DFT-PBE run on cubic perovskite SrMnO₃ (remark: not the ground state) finished: ν (Hill average) = 0.243, longitudinal acoustic velocity (polycrystalline average) = 7.309 km/s, polycrystalline transverse sound velocity = 4.257 km/s, Debye temperature (elastic) = 625.8 K
DFT-PBEsol run on cubic CdSe (No. 216) finished: ν (Hill average) = 0.364, longitudinal acoustic velocity (polycrystalline average) = 3.607 km/s, polycrystalline transverse sound velocity = 1.666 km/s, Debye temperature (elastic) = 183.9 K; vs lab value: CdSe (P63mc): Poisson's ratio = 0.38 (polycrystal, 295 K, from pulse-echo speeds of sound), longitudinal speed of sound = 3.86 km/s (single crystal, 300 K, piezoelectrically active mode), Debye temperature = 182 K; CdSe (hexagonal, class 6mm, P63mc): transverse speed of sound = 1540 m/s (piezoelectrically stiffened shear mode v4D)
WC run on rock-salt BaS finished: ν (Hill average) = 0.261, longitudinal acoustic velocity (polycrystalline average) = 4.317 km/s, polycrystalline transverse sound velocity = 2.457 km/s, Debye temperature (elastic) = 256.0 K
DFT-PBE run on PbTiO₃ (No. 221), in the BaTiO₃ lattice finished: ν (Hill average) = 0.265, longitudinal acoustic velocity (polycrystalline average) = 5.646 km/s, polycrystalline transverse sound velocity = 3.194 km/s, Debye temperature (elastic) = 449.0 K; vs lab value: unstrained PbTiO3 (perovskite, P4mm): Poisson's ratio = 0.2 (ceramic, approximate); unstrained PbTiO3 (P4mm): Debye temperature = 337 K (polycrystal, calorimetric, specific heat)
DFT (LDA) run on cubic HfO₂ finished: ν (Hill average) = 0.308, longitudinal acoustic velocity (polycrystalline average) = 6.385 km/s, polycrystalline transverse sound velocity = 3.362 km/s, Debye temperature (elastic) = 514.0 K; vs lab value: HfO2 (P21/c): Debye temperature = 484 K (polycrystal, from elastic constants, from sonic-resonance elastic moduli); HfO2 (phase not stated): Poisson's ratio = 0.25 (bulk value)
AM05 run on ThNi₂ (No. 227) finished: ν (Hill average) = 0.349, longitudinal acoustic velocity (polycrystalline average) = 4.109 km/s, polycrystalline transverse sound velocity = 1.979 km/s, Debye temperature (elastic) = 265.1 K
DFT-r2SCAN run on HfOS (No. 198) finished: ν (Hill average) = 0.312, longitudinal acoustic velocity (polycrystalline average) = 5.383 km/s, polycrystalline transverse sound velocity = 2.812 km/s, Debye temperature (elastic) = 377.4 K
DFT-PBEsol run on SrTiO3 (Pm-3m), on the lattice of SrHfO3 finished: ν (Hill average) = 0.169, longitudinal acoustic velocity (polycrystalline average) = 6.481 km/s, polycrystalline transverse sound velocity = 4.089 km/s, Debye temperature (elastic) = 559.8 K; vs lab value: SrTiO3 (Pm-3m): Debye temperature = 515 K (from heat capacity below 9 K, on a single crystal); SrTiO3 (perovskite, Pm-3m): transverse speed of sound = 4.77 km/s (isotropic aggregate); unstrained SrTiO3 (Pm-3m): Poisson's ratio = 0.237; unstrained SrTiO3 (perovskite, Pm-3m): longitudinal speed of sound = 8.029 km/s (298 K, Hill average of single-crystal elastic constants, ultrasonic pulse)
PBEsol+D3 run on half-Heusler LiZnN finished: ν (Hill average) = 0.193, longitudinal acoustic velocity (polycrystalline average) = 6.438 km/s, polycrystalline transverse sound velocity = 3.972 km/s, Debye temperature (elastic) = 619.8 K
r²SCAN+D4 run on ordered Mg₀.₅Hg₀.₅O (No. 156) (remark: doubtful: the result may have an error that comes from the set-up or the analysis) finished: ν (Hill average) = 0.467, longitudinal acoustic velocity (polycrystalline average) = 5.295 km/s
DFT-r2SCAN run on cubic perovskite CsCdF₃ finished: ν (Hill average) = 0.309, longitudinal acoustic velocity (polycrystalline average) = 4.331 km/s, polycrystalline transverse sound velocity = 2.278 km/s, Debye temperature (elastic) = 288.9 K; vs lab value: Poisson's ratio = 0.307 (perovskite (cubic), 298 K, Hill average from single-crystal constants, ultrasonic pulse), longitudinal speed of sound = 4.226 km/s (perovskite (cubic), 298 K, Hill average from single-crystal constants, ultrasonic pulse), Debye temperature = 284.2 K (perovskite (cubic), 298 K, from elastic constants, from room-temperature elastic constants, Hill average)
DFT-r2SCAN run on MgAg (No. 221), in the YAg lattice (remark: doubtful) finished: ν (Hill average) = 0.134, polycrystalline transverse sound velocity = 1.594 km/s
DFT (LDA) run on ordered Cd₀.₇₅Hg₀.₂₅S (No. 215), in the Cd₃HgSe₄ lattice finished: ν (Hill average) = 0.259, longitudinal acoustic velocity (polycrystalline average) = 3.524 km/s, polycrystalline transverse sound velocity = 2.009 km/s, Debye temperature (elastic) = 219.8 K
DFT-r2SCAN run on rock-salt ScAs (No. 225) finished: ν (Hill average) = 0.226, longitudinal acoustic velocity (polycrystalline average) = 5.996 km/s, polycrystalline transverse sound velocity = 3.567 km/s, Debye temperature (elastic) = 429.6 K
DFT (LDA) run on ceria (CeO₂) finished: ν (Hill average) = 0.314, longitudinal acoustic velocity (polycrystalline average) = 6.599 km/s, polycrystalline transverse sound velocity = 3.434 km/s, Debye temperature (elastic) = 488.1 K; vs lab value: Poisson's ratio = 0.311 (cubic), longitudinal speed of sound = 6.357 km/s (cubic fluorite, ceramic, ultrasonic time of flight in Paris-Edinburgh press), transverse speed of sound = 3.39 km/s (cubic fluorite, ceramic, ultrasonic time of flight in Paris-Edinburgh press), Debye temperature = 455 K (polycrystal, calorimetric, T^3 term of the heat capacity below 10 K)
DFT-PBE run on vacancy-ordered double perovskite Rb₂TeBr₆ (No. 225) finished: ν (Hill average) = 0.284, longitudinal acoustic velocity (polycrystalline average) = 1.994 km/s, polycrystalline transverse sound velocity = 1.094 km/s, Debye temperature (elastic) = 108.1 K
DFT-PBEsol run on pyrochlore Cd₂Ta₂O₇ finished: ν (Hill average) = 0.278, longitudinal acoustic velocity (polycrystalline average) = 5.855 km/s, polycrystalline transverse sound velocity = 3.246 km/s, Debye temperature (elastic) = 460.7 K
AM05 run on L12 ScPt₃ finished: ν (Hill average) = 0.290, longitudinal acoustic velocity (polycrystalline average) = 4.693 km/s, polycrystalline transverse sound velocity = 2.551 km/s, Debye temperature (elastic) = 340.9 K
DFT-PBE run on Cs₂TlGaF₆ (No. 225) finished: ν (Hill average) = 0.335, longitudinal acoustic velocity (polycrystalline average) = 3.115 km/s, polycrystalline transverse sound velocity = 1.552 km/s, Debye temperature (elastic) = 189.7 K
DFT-PBEsol run on K₂SeBr₆ (No. 225) finished: ν (Hill average) = 0.291, longitudinal acoustic velocity (polycrystalline average) = 2.554 km/s, polycrystalline transverse sound velocity = 1.387 km/s, Debye temperature (elastic) = 146.9 K
DFT-PBE run on In3GaBi4 (P-43m) finished: ν (Hill average) = 0.303, longitudinal acoustic velocity (polycrystalline average) = 2.744 km/s, polycrystalline transverse sound velocity = 1.459 km/s, Debye temperature (elastic) = 143.8 K
DFT-PBE run on rock-salt CdS (Fm-3m) finished: ν (Hill average) = 0.298, longitudinal acoustic velocity (polycrystalline average) = 4.505 km/s, polycrystalline transverse sound velocity = 2.414 km/s, Debye temperature (elastic) = 292.5 K; vs lab value: CdS (P63mc): longitudinal speed of sound = 4.5 km/s (single crystal, 300 K, piezoelectrically active mode), transverse speed of sound = 1.8 km/s (300 K); CdS (hexagonal, P63mc): Poisson's ratio = 0.38 (polycrystal, 293 K); CdS (wurtzite, P63mc): Debye temperature = 215 K (calorimetric, low-temperature limit)
DFT-PBEsol run on AuCu3-type ThSn₃ finished: ν (Hill average) = 0.298, longitudinal acoustic velocity (polycrystalline average) = 3.672 km/s, polycrystalline transverse sound velocity = 1.970 km/s, Debye temperature (elastic) = 221.8 K
DFT (LDA) run on LiAlGe (F-43m) finished: ν (Hill average) = 0.167, longitudinal acoustic velocity (polycrystalline average) = 6.312 km/s, polycrystalline transverse sound velocity = 3.990 km/s, Debye temperature (elastic) = 505.4 K